{"formula": "Hf4Ni4Ge7", "sg": "I4/mmm, #139", "xc": "PBE", "formation energy [eV/atom]": -0.55}
{"formula": "Pb4CdS4Se", "sg": "Cm", "xc": "PBE", "formation energy [eV/atom]": -0.61}
{"formula": "SrBaRhO4", "sg": "I4mm", "xc": "MACE-MPA-0 (machine-learned potential)", "formation energy [eV/atom]": -2.05}
{"formula": "InBAs2", "sg": "R3", "xc": "LDA", "formation energy [eV/atom]": 0.36}
{"formula": "Nb3AsP2", "sg": "C2", "xc": "r2SCAN", "formation energy [eV/atom]": -1.00}
{"formula": "AlInO3", "sg": "Pm-3m, #221", "xc": "PBEsol", "formation energy [eV/atom]": -1.92}
{"formula": "MoNbSe3Te", "sg": "P3m1, #156", "xc": "optB88-vdW", "formation energy [eV/atom]": -0.60}
{"formula": "Al7GaCu4", "sg": "R3m, #160", "xc": "PBE", "remark": "doubtful: it includes the strain energy of another functional's geometry", "formation energy [eV/atom]": -0.17}
{"formula": "RuIrGeSi", "sg": "Pmn21", "xc": "SevenNet-0 (machine-learned potential)", "formation energy [eV/atom]": -0.52}
{"formula": "LaTe2", "sg": "P4/nmm", "xc": "LDA", "remark": "doubtful: it includes the strain energy of another functional's geometry", "formation energy [eV/atom]": -1.43}
{"formula": "Co6WNb", "sg": "P-6m2, #187", "case": "FM ordering", "xc": "r2SCAN", "remark": "doubtful: it includes the strain energy of another functional's geometry", "formation energy [eV/atom]": 0.03}
{"formula": "NiTi7Si8", "sg": "Pm, #6", "xc": "LDA", "remark": "doubtful: it includes the strain energy of another functional's geometry", "formation energy [eV/atom]": -0.69}
{"formula": "Sn4CuAu3", "sg": "P2/m, #10", "xc": "PBEsol", "remark": "doubtful: it includes the strain energy of another functional's geometry", "formation energy [eV/atom]": -0.15}
{"formula": "Zr2Hf3N5", "sg": "Immm, #71", "xc": "SevenNet-l3i5 (machine-learned potential)", "formation energy [eV/atom]": -1.77}
{"formula": "AlBiSc2O6", "sg": "R3, #146", "xc": "PBE", "formation energy [eV/atom]": -2.73}
{"formula": "Y2Zn17", "sg": "R-3m", "xc": "PBE", "formation energy [eV/atom]": -0.24, "lab value": "formation enthalpy -533 kJ/mol (298 K, Zn vapour pressure)"}
{"formula": "TiWGe2Si2", "sg": "P4mm, #99", "xc": "MACE-MPA-0 (machine-learned potential)", "formation energy [eV/atom]": -0.23}
{"formula": "CdLa2Ge", "sg": "Amm2, #38", "xc": "PBEsol", "remark": "doubtful: it includes the strain energy of another functional's geometry", "formation energy [eV/atom]": -0.54}
{"formula": "AgLiCs2Cl4", "sg": "P4mm, #99", "xc": "PBE+rVV10L", "remark": "doubtful: it includes the strain energy of another functional's geometry", "formation energy [eV/atom]": -1.64}
{"formula": "BiScO3", "sg": "Pnma", "xc": "SevenNet-l3i5+D3(BJ) (machine-learned potential)", "formation energy [eV/atom]": -2.46}
{"formula": "stishovite (SiO2)", "sg": "P42/mnm", "xc": "LDA", "formation energy [eV/atom]": -3.32, "lab value": "formation enthalpy -874.4 kJ/mol (stishovite, 298 K)"}
{"formula": "Hf2CaSrO6", "sg": "I-42m, #121", "xc": "PBEsol", "remark": "doubtful: it includes the strain energy of another functional's geometry", "formation energy [eV/atom]": -3.47}
{"formula": "cobalt metasilicate", "sg": "R-3, #148", "xc": "PBE+U", "formation energy [eV/atom]": -2.38}
{"formula": "HfZrTi2N4", "sg": "C2/m", "xc": "SevenNet-l3i5 (machine-learned potential)", "formation energy [eV/atom]": -1.73}